Simulation summary

Q: What does r2SCAN0 give for monoclinic HgSbO₂I in P2₁/m, no. 11?
A: The computed minimum vertical band gap is 3.545 eV.

Q: What does GGA-PBEsol give for In2PAs in P21/m?
A: The computed minimum vertical band gap is 0.159 eV.

Q: What does HSE06 give for In2GaAl3P6 in C222?
A: The computed minimum vertical band gap is 2.470 eV.

Q: What does PBEsol+D3(BJ)-ATM give for monoclinic ordered MgSe₀.₇₅Te₀.₂₅ in Cm, no. 8 (uniaxially strained by +1% along [010])?
A: The computed minimum vertical band gap is 1.975 eV.

Experimentally, Zn0.6Mg0.4O (alloy, wurtzite, P63mc) has an optical gap of 4.35 eV (film, 298 K, approximate, excitonic absorption edge, barrier layers, optical transmittance).
Task: estimate the OFR2 result for Mg2Zn3O5 in I-4m2 (-2% biaxial strain in the (001) plane).
Answer: computed minimum vertical band gap 1.349 eV

Task: estimate the HSEsol result for rhombohedral BaCO₃ in R3m, no. 160.
Answer: computed minimum vertical band gap 6.515 eV

Task: estimate the HSE06+D3(BJ) result for monoclinic ZnN₂F₂ in C2/m, no. 12.
Answer: computed minimum vertical band gap 7.316 eV, G_Hill 10.36 GPa, modulus of elasticity (Hill average) 27.20 GPa and Poisson's ratio (Hill) 0.312

Task: estimate the PBEsol+U result for orthorhombic Pb₂HfTiO₆ in Imm2, no. 44 (external pressure of 8 GPa).
Answer: computed minimum vertical band gap 1.551 eV

Q: What does HISS+SOC give for orthorhombic Na₂AgI₃ in Immm, no. 71?
A: The computed minimum vertical band gap is 4.029 eV.

Q: What does GW (G₀W₀@r2SCAN) give for orthorhombic GaNbO₄ in P2₁2₁2, no. 18?
A: The computed minimum vertical band gap is 3.763 eV.

Q: What does DSH give for orthorhombic BaPb₃S₄ in Cmmm, no. 65 (uniaxially strained by +0.8% along [010])?
A: The computed minimum vertical band gap is 1.480 eV.

Task: estimate the GGA-PBEsol result for tetragonal CaTiN₂ in I4̄2d, no. 122.
Answer: computed minimum vertical band gap 2.636 eV

Task: estimate the LMBJ result for rhombohedral ordered Mg₀.₇₅Zn₀.₂₅Se in R3̄m, no. 166.
Answer: computed minimum vertical band gap 2.340 eV

Task: estimate the DD-RSH-CAM result for trigonal InAl₃Sb₂P₂ in P3m1, no. 156 (uniaxially strained by +0.5% along [11̄00]).
Answer: computed minimum vertical band gap 0.754 eV

Task: estimate the r²SCAN result for monoclinic Mg₂HgO₃ in C2/c, no. 15.
Answer: computed minimum vertical band gap 0.287 eV

Task: estimate the HSE06 result for 3R-CuAlO₂.
Answer: computed minimum vertical band gap 4.007 eV

When Al2O3 (α, R-3c) is measured, the band gap is 8.7 eV (single crystal).
Q: What does TASK give for orthorhombic Al₂O₃ in Pnma, no. 62 (remark: doubtful: the cells may differ in a second way, such as a distortion that only some of them made, so their differences needn't come from the stated change)?
A: The computed minimum vertical band gap is 6.123 eV.

In the lab, unstrained SiC (cubic, F-43m) shows a smallest direct gap of 6.0 eV (300 K).
Task: estimate the GW (G₀W₀@r2SCAN) result for hexagonal SiC in P6̄m2, no. 187 (uniaxially strained by -3% along [0001]).
Answer: computed minimum vertical band gap 2.686 eV

When InP0.6As0.4 (alloy, F-43m) is measured, the band gap is 0.93 eV (film, 4 K, photoluminescence).
Task: estimate the HISS result for monoclinic ordered InP₀.₆As₀.₄ in C2, no. 5.
Answer: computed minimum vertical band gap 1.433 eV

Q: What does HSE06 give for monoclinic AlIn₃Ge₂S₂ in C2, no. 5 (at the lattice parameters of AlIn₃Si₂S₂)?
A: The computed minimum vertical band gap is 1.149 eV.

Task: estimate the OFR2 result for monoclinic Ba₃SrAg₄S₆ in Cm, no. 8 (at the lattice parameters of Ba₃SrAg₄Se₆).
Answer: computed minimum vertical band gap 1.326 eV

Task: estimate the SCAN result for CsLiZnSe2 in I-4m2.
Answer: computed minimum vertical band gap 2.434 eV

In the lab, unstrained SnS (orthorhombic, Pnma) shows a smallest direct gap of 1.3 eV (approximate).
Q: What does HSEsol give for α-SnS in Pnma, no. 62 (biaxial ε_∥ = +2%, (100) plane)?
A: The computed minimum vertical band gap is 1.770 eV.

Task: estimate the HSE06 result for Cu2ZnGeSeSTe2 in Cm (remark: doubtful).
Answer: computed minimum vertical band gap 0.579 eV